{"formula": "tetragonal Al3PtCa", "sg": "#107", "xc": "HSE06", "lowest optical phonon at the zone centre (negative if imaginary) [cm⁻¹]": 112.3}
{"formula": "orthorhombic Hg2CdS3", "sg": "#44", "xc": "LDA", "volume [Å³/atom]": 24.6}
{"formula": "monoclinic CdZn2BeSeTe3", "sg": "#6", "xc": "MACE-MPA-0 (machine-learned potential)", "shear modulus (Hill average) [GPa]": 21.16, "Young's modulus (Hill average) [GPa]": 55.53, "highest zone-centre vibration of the computed cell [cm⁻¹]": 467.9, "energy of mixing from BeZn3SeTe3 and BeCd3SeTe3 in the Amm2 structure [meV/atom]": 13.86, "Poisson's ratio (Hill average)": 0.312, "longitudinal speed of sound in a polycrystal [km/s]": 3.825}
{"formula": "rhombohedral AsAt3", "sg": "#148", "xc": "r2SCAN+rVV10", "energy of formation [eV/atom]": -0.37}
{"formula": "trigonal K2FrF3", "sg": "#164", "xc": "GGA-PBEsol", "elastic constant C33 [GPa]": 43.44, "elastic constant C44 [GPa]": 18.04, "Poisson's ratio (Hill average)": 0.280, "longitudinal speed of sound in a polycrystal [km/s]": 3.273, "transverse speed of sound in a polycrystal [km/s]": 1.811, "elastic Debye temperature [K]": 215.4}
{"formula": "rhombohedral SnHf2N", "sg": "#160", "xc": "PET-OMat-S (machine-learned potential)", "bulk modulus [GPa]": 152}
{"formula": "tetragonal CuYOS", "sg": "#129", "xc": "r²SCAN", "volume [Å³/atom]": 15.1}
{"formula": "rhombohedral NbZrPb2O6", "sg": "#160", "xc": "r²SCAN", "volume [Å³/atom]": 14.1}
{"formula": "tetragonal Co2IrSi3", "sg": "#123", "xc": "PET-OMAD-S (machine-learned potential)", "volume [Å³/atom]": 11.3}
{"formula": "monoclinic Bi2Ag2RbK3", "sg": "#6", "xc": "r2SCAN+D3(BJ)-ATM", "calculated band gap [eV]": 1.21}
{"formula": "trigonal ordered Ge0.2Si0.8C", "sg": "#156", "xc": "GGA-PBEsol", "static permittivity": 10.7}
{"formula": "tetragonal AlIn4AgSe8", "sg": "#111", "xc": "MGGAC", "hole mass (harmonic mean over directions) [m_e]": 1.135}
{"formula": "monoclinic AlAu2", "sg": "#11", "xc": "HSE06", "volume [Å³/atom]": 17.1}
{"formula": "tetragonal CdZn3Ru2Ti6", "sg": "#107", "xc": "GGA-PBEsol", "longitudinal speed of sound in a polycrystal [km/s]": 5.706, "transverse speed of sound in a polycrystal [km/s]": 3.031, "elastic Debye temperature [K]": 407.2}
{"formula": "tetragonal CoNiS2", "sg": "#115", "xc": "r2SCAN+SOC", "remark": "not the ground state", "density of states within about 0.2 eV of the Fermi level [states/eV per atom]": 0.689, "largest spin moment on one atom [μB]": 1.567, "largest orbital moment on one atom, in size [μB]": 0.028}
{"formula": "triclinic BiPb2Zn2AsSb2", "sg": "#1", "xc": "r²SCAN", "volume [Å³/atom]": 32.0}
{"formula": "rhombohedral Zn3PbSe4", "sg": "#160", "xc": "LDA", "volume [Å³/atom]": 24.8}
{"formula": "InGaPAs", "sg": "R3m", "case": "-4.5% biaxial strain in the (0001) plane", "xc": "HSE06", "lattice constant a [Å]": 3.907, "lattice constant c [Å]": 41.23, "density [g/cm³]": 5.308, "mean distance to the nearest neighbour [Å]": 2.420, "shortest distance from Ga to its first shell of neighbours [Å]": 2.355, "longest distance from Ga to its first shell of neighbours [Å]": 2.432}
{"formula": "triclinic Y2Cl2I3Br", "sg": "#1", "xc": "HSE06+D3(BJ)", "calculated band gap [eV]": 3.71}
{"formula": "2H-tungsten(IV) sulfide", "sg": "#194", "measured": "band gap = 1.35 eV (2H)", "xc": "B3LYP", "calculated band gap [eV]": 2.06}
{"formula": "cubic double perovskite strontium aluminum niobate", "measured": "a = 7.779 Å (295 K, X-ray powder diffraction)", "xc": "r²SCAN", "lattice constant a [Å]": 7.789, "density [g/cm³]": 5.497, "mean distance to the nearest neighbour [Å]": 2.087, "mean distance from Sr to its 12 nearest neighbours [Å]": 2.754}
{"formula": "tetragonal GaZn2PN4", "sg": "#82", "case": "(001) in-plane biaxial strain of +2%", "xc": "GGA-PBEsol", "energy relative to the unstrained cell [meV/atom]": 6.271, "mean in-plane stress, positive in tension [GPa]": 4.652}
{"formula": "tetragonal zirconium(IV) oxide", "measured": "band gap = 5.8 eV (tetragonal)", "xc": "GW (G₀W₀@PBEsol)", "calculated band gap [eV]": 5.67}
{"formula": "monoclinic Ca3SrSiGeO8", "sg": "#5", "xc": "GGA-PBEsol", "mean electronic relative permittivity": 3.258, "long-wavelength refractive index (mean over directions)": 1.805}